Simulation summary

Q: What does r²SCAN give for the Sr-Ni-Ga compound SrNi4Ga8 [I4/mmm]?
A: The average Bader charge of Sr is 1.25 e, the average Bader charge of Ni is -0.39 e and the average Bader charge of Ga is 0.04 e.

Task: estimate the r²SCAN+rVV10 result for C16H20MnN6O8 [P-1].
Answer: dNN(Mn–O) 2.14 Å

Q: What does r²SCAN give for the Hf-Rh-Au compound Hf3Rh2Au3 [P-62m]?
A: The real part of the dielectric function at 633 nm is -1.2 and the dielectric loss factor ε″ at 633 nm wavelength is 16.

Task: estimate the r²SCAN+U result for the calcium cobalt fluoride CaCoF5 [P2_1/c].
Answer: magnetization M 0.0 μB per atom

Task: estimate the r²SCAN result for the Ca-Rh-Cu compound Ca2RhCu3 [R-3m].
Answer: R(450 nm) 60 %, R(550 nm) 63 %, R(633 nm) 64 % and R(650 nm) 63 %

Q: What does r²SCAN give for the magnesium platinum silicide Mg2Pt4Si3 [Cmce]?
A: The incompressibility is 167 GPa.

Task: estimate the r²SCAN result for the lead magnesium tantalum oxide Pb3MgTa2O9 [P-3m1].
Answer: n(Pb 6s) per atom summed over filled states 1.9, centroid of the occupied Pb 6s PDOS (E_VBM = 0) -5.75 eV, n(Pb 6p) per atom summed over filled states 0.8, centroid of the occupied Pb 6p PDOS (E_VBM = 0) -3.18 eV, n(Ta 5d) per atom summed over filled states 2.4 and centroid of the occupied Ta 5d PDOS (E_VBM = 0) -3.84 eV

Task: estimate the r²SCAN+rVV10 result for KTl2RuBr6 [R-3].
Answer: magnetization M 0.0 μB per atom

Task: estimate the r²SCAN result for the potassium nickel oxide K3NiO2 [P4_2/mnm].
Answer: average volume per atom 21 Å³ per atom
Measurements on K3NiO2 (P41212) find a volume of 21.34 Å³/atom (diffraction).

Q: What does r²SCAN give for ScPdAs [Pnma]?
A: The C11 is 185 GPa, the C12 is 93.8 GPa, the C13 is 79.4 GPa, the C22 is 206 GPa, the C23 is 109 GPa and the C33 is 234 GPa.

Q: What does r²SCAN give for the niobium boride NbB [Pnma]?
A: The E_form is -0.8 eV/atom.

Q: What does r²SCAN give for the titanium vanadium boride TiVB3 [Cmcm]?
A: The interband ε2 at 0.5 eV is 70, the interband ε2 at 0.75 eV is 52, the interband ε2 at 1 eV is 39, the interband ε2 at 1.25 eV is 32, the interband ε2 at 1.5 eV is 28 and the interband ε2 at 2 eV is 22.

Q: What does r²SCAN give for the Sc-Mg-Pd compound ScMg8Pd6 [R-3]?
A: The R(450 nm) is 53 %, the R(550 nm) is 64 %, the R(633 nm) is 73 % and the R(650 nm) is 73 %.

Q: What does r²SCAN+rVV10 give for the potassium sodium magnesium bromide K3Na3MgBr8 [R-3m]?
A: The average Bader charge of K is 0.83 e, the average Bader charge of Na is 0.88 e, the average Bader charge of Mg is 1.72 e and the average Bader charge of Br is -0.86 e.

Task: estimate the r²SCAN+U result for Cr2(SO4)3 [R-3].
Answer: Bader volume averaged over Cr sites 7.7 Å3, Bader volume averaged over S sites 3.4 Å3 and Bader volume averaged over O sites 14.8 Å3

Task: estimate the r²SCAN+rVV10 result for HgGaSbTe [R3m].
Answer: band center ε_5p − EF of occupied Te states -2.73 eV

Q: What does r²SCAN give for the Ca-Ir-Au compound Ca4IrAu [C2/c]?
A: The shear modulus of elasticity is 12.4 GPa, the E-modulus is 33.5 GPa, the Poisson ratio (ν) is 0.35, the crystal density is 5.42 g/cm^3, the K is 36.8 GPa and the elastic anisotropy (universal index) is 5.5.

Q: What does r²SCAN+U give for ZnCrAsO6 [P4_2nm]?
A: The local magnetic moment on Cr is 1.24 Bohr magnetons.

Q: What does r²SCAN+rVV10 give for the cesium calcium yttrium iodide CsCaYI6 [P-31c]?
A: The convex hull distance ΔE_hull is 39 meV/atom, the crystal binding energy relative to isolated atoms is 3.50 eV/atom, the crystal density is 3.84 g/cm^3 and the ΔEf with SOC is -1.697 eV/atom.

Q: What does HSE give for Cu(O2)(SeO3) [P2_12_12_1]?
A: The theoretical direct gap Eg^dir is 2.40 eV.

Q: What does r²SCAN+U give for the rubidium sodium molybdenum fluoride RbNaMoF6 [P-31c]?
A: The Js is 0.14 T.

Q: What does r²SCAN shifted to the HSE06 gap give for the strontium chromium nitride Sr2CrN3 [P-1]?
A: The refractive index for 589 nm light polarised at an angle of 4° to the a-axis is 2.55, the RI (λ = 589 nm, close to the ac-plane normal) is 2.77 and the index of refraction at 589 nm for light polarized 20° from the c-axis is 3.33.

Task: estimate the r²SCAN result for the yttrium palladium phosphide YPd5P [P4/mmm].
Answer: incompressibility 154 GPa

Q: What does r²SCAN give for the Sr-Au-Al compound SrAu6Al3 [P1]?
A: The average volume per atom is 20 Å³ per atom.